Q: What does DFT (LDA) give for chlorine incorporated on the oxygen sublattice (next to 1 Al) in In$_2$ScAlO$_6$ in P$\bar{6}$m2 (1 in every 18 substituted) (remark: doubtful: it includes the strain energy of another functional's geometry)?
A: The substitution energy is 4.6 eV.

Q: What does DFT-PBEsol give for the (110) face of zinc blende aluminum monophosphide in F$\bar{4}$3m (d$_{slab}$ = 5.8 Å)?
A: The electron affinity is 5.3 eV.

Task: estimate the MACE-MPA-0 (machine-learned potential) result for the (100) face of ordered PbS$_{0.8}$Se$_{0.2}$ in C2/m (d$_{slab}$ = 12.3 Å).
Answer: surface energy 0.3 J/m²

Q: What does PBE+D3(BJ) give for a neutral hydrogen interstitial defect in ordered Ge$_{1.5}$Si$_{1.5}$N$_4$ in R3 (28-atom simulation cell, with respect to the elemental phases) (remark: doubtful: it includes the strain energy of another functional's geometry)?
A: The defect formation energy is 2.2 eV.

Task: estimate the DFT-PBE result for ordered VCoSn$_{0.75}$Si$_{0.25}$ in P$\bar{4}$3m.
Answer: density 7.343 g/cm³, mean distance to the nearest neighbour 2.438 Å, lattice constant a 5.711 Å, mean distance from Si to its 4 nearest neighbours 2.365 Å and mean distance from Sn to its 4 nearest neighbours 2.511 Å

Task: estimate the DFT-r2SCAN result for ordered Si$_{0.5}$Ge$_{0.5}$O$_2$ in C222$_1$.
Answer: density 3.181 g/cm³, mean distance to the nearest neighbour 1.640 Å, lattice constant a 7.035 Å, lattice constant b 7.043 Å, lattice constant c 6.941 Å and mean distance from Si to its 4 nearest neighbours 1.621 Å

Task: estimate the SevenNet-0 (machine-learned potential) result for ordered BiOI$_{0.25}$Br$_{0.75}$ in Pm.
Answer: bulk modulus 19 GPa

Q: What does r²SCAN+rVV10 give for neutral antisite indium on the phosphorus sublattice (site 2 of 2) in ordered InP$_{0.75}$As$_{0.25}$ in Amm2 (32-atom simulation cell, with respect to the elemental phases) (remark: doubtful: it includes the strain energy of another functional's geometry)?
A: The defect formation energy is 2.6 eV.

Q: What does PET-OMat-S (machine-learned potential) give for CrFeTe2 in Imm2?
A: The energy of formation is 0.0 eV per atom.

Task: estimate the DFT-r2SCAN result for dicesium tin hexaiodide in Fm$\bar{3}$m (remark: doubtful: it includes the strain energy of another functional's geometry).
Answer: energy of formation -1.2 eV per atom

Task: estimate the PBE0@PBE result for the (0001) face of beta-trigermanium tetranitride (d$_{slab}$ = 6.2 Å).
Answer: ionization potential 7.4 eV

Task: estimate the DFT-PBEsol result for the (010) surface of W3Ge2Si4 in C2/m (4.6 Å film).
Answer: density of states within about 0.2 eV of the Fermi level 0.523 states/eV per atom

Q: What does DFT-r2SCAN give for the (001) face of rutile hafnium(IV) oxide (d$_{slab}$ = 6.4 Å)?
A: The surface energy is 1.8 J/m².

Task: estimate the r²SCAN+D3(BJ) result for a sheet of BiSbSeTe2 in R3m (2 layers) (remark: doubtful).
Answer: ionization potential 4.8 eV

Experiment gives ZrN (Fm-3m) a work function of 3.9 eV.
Q: What does DFT-PBE give for the (10$\bar{1}$0) face of zirconium(III) nitride in P6$_3$/mmc (d$_{slab}$ = 8.3 Å)?
A: The work function is 3.4 eV.

Task: estimate the DFT (LDA) result for In2Al2BAs5 in Cm.
Answer: mean electron mass 0.11 electron masses

Measurements on Ti2N (I41/amd) find a = 4.144, c = 8.787 Å (δ').
Q: What does DFT-PBEsol give for δ′-dititanium nitride in I4$_1$/amd?
A: The lattice constant a is 4.106 Å and the lattice constant c is 8.775 Å.

Task: estimate the DFT-PBE result for neutral antisite tellurium on the selenium sublattice (6-fold site) in a sheet of ordered Sc$_2$Se$_{1.5}$Te$_{1.5}$ (periodic cell with 20 atoms).
Answer: electron affinity 4.8 eV

Q: What does DFT-PBEsol give for the (010) face of AlBN$_2$ in Pmc2$_1$ (d$_{slab}$ = 15.0 Å)?
A: The electron affinity is 3.3 eV.

Task: estimate the DFT-PBE result for the (110) face of LaAg$_2$ in Imma (d$_{slab}$ = 10.0 Å).
Answer: calculated band gap 0.0 eV

Task: estimate the DFT-PBE result for arsenic incorporated on the germanium sublattice in ordered Sn$_{0.5}$Ge$_{0.5}$ in P4/nmm (1 in every 16 substituted).
Answer: lattice constant a 3.478 Å, lattice constant c 7.785 Å, mean distance from the doped site to its 9 nearest neighbours 2.994 Å and change in volume per atom -1.606 %

Task: estimate the DFT-PBEsol result for a neutral vacancy on the lithium sublattice in Li$_4$PH in C2/c (periodic cell with 24 atoms).
Answer: largest shift of a host atom 1.046 Å

Task: estimate the DFT (LDA) result for neutral antisite indium on the arsenic sublattice (site 2 of 2) in ordered In$_{0.8}$Al$_{0.2}$P$_{0.6}$As$_{0.4}$ in Cm (periodic cell with 30 atoms) (remark: doubtful: the moment doesn't fit the electron count, so bands are partly filled on this k-mesh).
Answer: net spin moment of the cell 0.667 μB and largest spin moment on one atom 0.166 μB

Q: What does rev-vdW-DF2 give for the (100) face of Hf$_2$CSi in Imm2 (d$_{slab}$ = 9.3 Å)?
A: The density of states within about 0.2 eV of the Fermi level is 0.728 states/eV per atom.

Task: estimate the DFT-PBE result for antimony incorporated on the molybdenum sublattice (site 2 of 2) in ordered W$_{0.25}$Mo$_{0.75}$S$_2$ in Imm2 (1 in every 6 substituted) (remark: doubtful).
Answer: calculated widest gap near the Fermi level 0.437 eV

Q: What does r²SCAN+rVV10 give for a 2D sheet of Sn$_3$SSe$_5$ in Cm (1L nanosheet) (remark: doubtful)?
A: The electron affinity is 5.2 eV.

In experiments on CaFCl (P4/nmm), a = 3.89, c = 6.81 Å (rorisite).
Q: What does DFT-r2SCAN give for rorisite (CaFCl) in P4/nmm?
A: The lattice constant a is 3.878 Å and the lattice constant c is 6.845 Å.

In the lab, GaS (3-layer polytype, R-3m) shows a band gap of 2.55 eV (film, room-temperature photoluminescence).
Q: What does DFT (LDA) give for GaS in R-3m?
A: The calculated smallest direct gap is 1.357 eV.

Task: estimate the DFT-PBEsol result for NiCu3Al4 in Pmmm.
Answer: lattice constant a 2.892 Å, lattice constant b 4.175 Å and lattice constant c 8.321 Å

Task: estimate the r²SCAN+D3(BJ) result for a 2D sheet of CdI2-type vanadium(IV) telluride (2 layers thick).
Answer: cleavage energy 0.4 J/m²

Q: What does PW91 give for the (110) face of cubic double perovskite barium yttrium niobate (d$_{slab}$ = 6.0 Å)?
A: The ionization potential is 4.7 eV.

Task: estimate the DFT-r2SCAN result for the (11$\bar{2}$0) face of InBP$_2$ in P3m1 (d$_{slab}$ = 7.2 Å).
Answer: ionization potential 5.0 eV